Simulation summary

LDA run on orthorhombic SiS2 in Ibam, +3% uniaxial strain along [100] (remark: doubtful: it relaxed to a cell whose proportions differ from the given one's by over 8%) finished: volume per atom = 22.6 Å^3/atom [experiment: unstrained SiS2 (Ibam): volume 24.65 Å³/atom (diffraction)]
GFN1-xTB (tight binding) run on ordered Sn0.375Si0.125Ge0.5 in Amm2, (100) plane strained biaxially by +1% finished: volume per atom = 26.2 Å^3/atom
r²SCAN run on BaCaBeSb2 in Cmc21, (100) plane strained biaxially by -0.8% finished: volume per atom = 29.8 Å^3/atom
r²SCAN run on CsAuO2 in C2/m finished: volume per atom = 20.8 Å^3/atom
vdW-DF3-opt1 run on Ta2WNi in P4/mmm finished: volume per atom = 15.4 Å^3/atom
mBEEF run on CsZn4BiAs2 in P4/mmm, 1 GPa finished: volume per atom = 24.7 Å^3/atom
SCAN+rVV10 run on CsPbO6I in P312 finished: volume per atom = 19.0 Å^3/atom
LDA run on PbSn4Se5 in R-3m finished: volume per atom = 26.0 Å^3/atom
r²SCAN+D3(BJ) run on rhombohedral BaBiO3 in R-3, -0.8% uniaxial strain along [0001] finished: volume per atom = 16.4 Å^3/atom [experiment: unstrained BaBiO3 (R-3): volume 16.52 Å³/atom (diffraction)]
LDA run on SnCoGe in F-43m finished: volume per atom = 16.4 Å^3/atom
mBEEF run on In2B4As3N3 in P3m1 finished: volume per atom = 12.5 Å^3/atom
GGA-PBEsol run on LaNiO2 in P4/mmm, -2.4% biaxial strain in the (001) plane finished: volume per atom = 12.2 Å^3/atom